DFT results

Q: What does HSE06 give for iridarsenite (IrAs<sub>2</sub>) [P2<sub>1</sub>/c]?
A: The lattice constant a is 6.051 Å, the lattice constant b is 6.075 Å, the lattice constant c is 6.155 Å and the cell angle β is 113.04 degrees.
Measurements on it find a = 6.055, b = 6.072, c = 6.159 Å (powder, on the paper's own axes).

Q: What does revTPSS give for HgIn2S4 [Fd-3m]?
A: The formation energy is -0.5 eV/atom.

Q: What does PBEsol give for the lanthanum silicide La<sub>5</sub>Si<sub>3</sub> [I4/mcm]?
A: The net magnetic moment is 0.0 μB/atom.

Q: What does r²SCAN give for B1 MgS?
A: The volume is 18 Å³/atom.
Experiment gives it a volume of 17.61 Å³/atom (diffraction).

Task: estimate the r2SCAN+rVV10 result for α-CoI2 [P-3m1] (remark: in its own antiferromagnetic order).
Answer: net magnetic moment 0.0 μB/atom

Task: estimate the PBE result for Bi<sub>3</sub>(TeO<sub>6</sub>)(BO<sub>3</sub>) [P6<sub>3</sub>].
Answer: lattice constant a 8.971 Å and lattice constant c 5.877 Å
In experiments on Bi3(TeO6)(BO3) (P63), a = 8.751, c = 5.898 Å (293 K, diffraction).

Q: What does PBEsol give for blue vitriol (CuSO<sub>4</sub>·5H<sub>2</sub>O)?
A: The spin moment of Cu is 0.68 μB.

Q: What does r²SCAN give for Bi7O5F11 [C2]?
A: The lattice constant a is 13.537 Å, the lattice constant b is 5.538 Å and the cell angle β is 95.74 degrees.
When it is measured, a = 13.524, b = 5.529, c = 9.189 Å (293 K, powder X-ray diffraction, on the paper's own axes).